PBEsol predicts that CoAg in No. 166 (+0.75% uniaxial strain parallel to [0001]) has a magnetization M of 0.8 μ_B/atom.

PBEsol predicts that an ultrathin sheet of Li₃Ga₂FeS₆ (remark: not the ground state) has a valence band maximum below the vacuum level of 6.3 eV.

r²SCAN gives Cs₂SnI₆ double perovskite a mass per unit volume of 4.586 g/cm3, an average nearest-neighbour interatomic distance of 3.174 Å, an a-axis lattice constant of 11.84 Å and a mean first-shell distance ⟨R⟩ for the I site of 2.885 Å. In the lab, it shows a = 11.653 Å (powder, diffraction).

LDA predicts that MoReS₄ in No. 187 has a density of states N(E) averaged over approximately E_F ± 0.2 eV of 0.521 states/eV per atom.